Computed values

r2SCAN+SOC predicts that a neutral Zr-site vacancy in Zr2InGa2 [P4/mbm, no. 127] (supercell size: 30 atoms, reference: pure elements) (remark: doubtful: it includes the strain energy of another functional's geometry) has a formation energy of 2.44 eV.
r²SCAN predicts that a neutral native Ga interstitial in InGa2Al3P6 [P-4m2, no. 115] (supercell size: 24 atoms) has a largest shift of a host atom of 1.527 Å.
HSE06 predicts that a (110)-oriented TiNb2Cu surface [P4mm, no. 99] (9.2 Å slab) has a work function of 4.40 eV.
LDA predicts that γ-InSe [R3m, no. 160] has a theoretical widest gap near the Fermi level of 0.222 eV and a theoretical gap between filled and empty levels of 0.222 eV. In the lab, InSe (R3m) shows a band gap of 1.35 eV (at an unstated temperature, from exciton peaks in transmission).
GFN1-xTB (tight binding) gives W2TiMoS8 [P3m1, no. 156] a density of states within about 0.4 eV of the Fermi level of 0.259 states/eV per atom.
mTASK predicts that ordered Hf0.5Ti1.5BiP [P3m1, no. 156] has a density of states within about 0.2 eV of the Fermi level of 0.295 states/eV per atom.
MS2 predicts that a Bi atom occupying a Si lattice site in LaW2Si2C [P4/mmm, no. 123] (substituted fraction x = 1/8) has a density of states within about 0.4 eV of the Fermi level of 0.459 states/eV per atom.
LDA gives a S atom occupying a Se lattice site (site 1 of 4) in VSe2 [P-6m2, no. 187] (substituted fraction x = 1/24) a density of states within about 0.4 eV of the Fermi level of 0.524 states/eV per atom, a spin polarisation near the Fermi level of -25.70 %, a net spin moment of the cell of 9.788 μB and a largest spin moment on one atom of 1.036 μB.
GGA-PBEsol gives Cu3SbTe4 [I-42m, no. 121] a lowest optical phonon at the zone centre (negative if imaginary) of 49.15 cm⁻¹.
LDA predicts that a Si atom occupying a P lattice site in In3NP2 [Imm2, no. 44] (substituted fraction x = 1/10) has a theoretical gap between filled and empty levels of 0.000 eV.
LDA gives YSc6Se8 [I4/mmm, no. 139] a density of states within about 0.4 eV of the Fermi level of 0.555 states/eV per atom.
GGA-PBEsol predicts that a (100)-oriented SrLa4Te5 surface [I4/mmm, no. 139] (9.1 Å slab) has a work function of 2.82 eV.
r²SCAN predicts that SrPtWO6 [P312, no. 149] has a hole mass (harmonic mean over directions) of 1.573 m_e.
r²SCAN gives neutral Ge on the Nb site (site 2 of 4) in ordered TiNb4Ge1.5Si1.5 [P1, no. 1] (supercell size: 32 atoms) a density of states within about 0.4 eV of the Fermi level of 0.591 states/eV per atom.
GGA-PBEsol predicts that neutral Sn on the Se site (next to 2 Mn, 1 Sn and 1 Zn) in MnZnSnSe4 [Imma, no. 74] (supercell size: 28 atoms) has a density of states within about 0.4 eV of the Fermi level of 0.394 states/eV per atom, a spin polarisation near the Fermi level of 9.49 %, a net spin moment of the cell of 13.27 μB and a largest spin moment on one atom of 3.645 μB.
PET-OMAD-S (machine-learned potential) gives Pt5PdGe2Si [Amm2, no. 38] a formation energy of -0.54 eV per atom.
AM05 predicts that a (010)-oriented Zr2VCN2 surface [Imm2, no. 44] (4.5 Å slab) (remark: doubtful: it includes the strain energy of another functional's geometry) has a surface energy of 1.48 J/m².
LDA gives a neutral Sn-on-Ni antisite (next to 6 Sn and 3 Y) in YNiSn [P31m] (27-atom cell) a density of states within about 0.4 eV of the Fermi level of 0.433 states/eV per atom.
TM predicts that a neutral La-site vacancy in LaPdGaN [P4/nmm, no. 129] (supercell size: 32 atoms) has a density of states within about 0.4 eV of the Fermi level of 0.324 states/eV per atom.
LDA predicts that a two-dimensional (2D) nanosheet of LiH2N [C2/c, no. 15] (3L) has a hole mass (harmonic mean over directions) of 0.864 m_e.
LDA predicts that a (010)-oriented ordered Sc0.25In0.25Ga0.5N surface [C2/m, no. 12] (7.8 Å slab) (remark: doubtful: it includes the strain energy of another functional's geometry) has a surface energy of 2.16 J/m².
LDA gives ScCuZnAl [F-43m, no. 216] a density of states within about 0.4 eV of the Fermi level of 0.295 states/eV per atom.
LDA gives a S atom occupying a Ni lattice site (site 1 of 2) in BaNi4O8 [R-3m, no. 166] (substituted fraction x = 1/8) a density of states within about 0.4 eV of the Fermi level of 0.564 states/eV per atom, a spin polarisation near the Fermi level of 42.03 %, a net spin moment of the cell of 5.819 μB and a largest spin moment on one atom of 0.907 μB.
HSE06+D3(BJ) predicts that a neutral S-on-Sb antisite (site 2 of 2) in Bi2Sb2STe5 [Cm] (30-atom cell, from the pure elements) (remark: doubtful: it includes the strain energy of another functional's geometry) has a formation energy of 1.87 eV.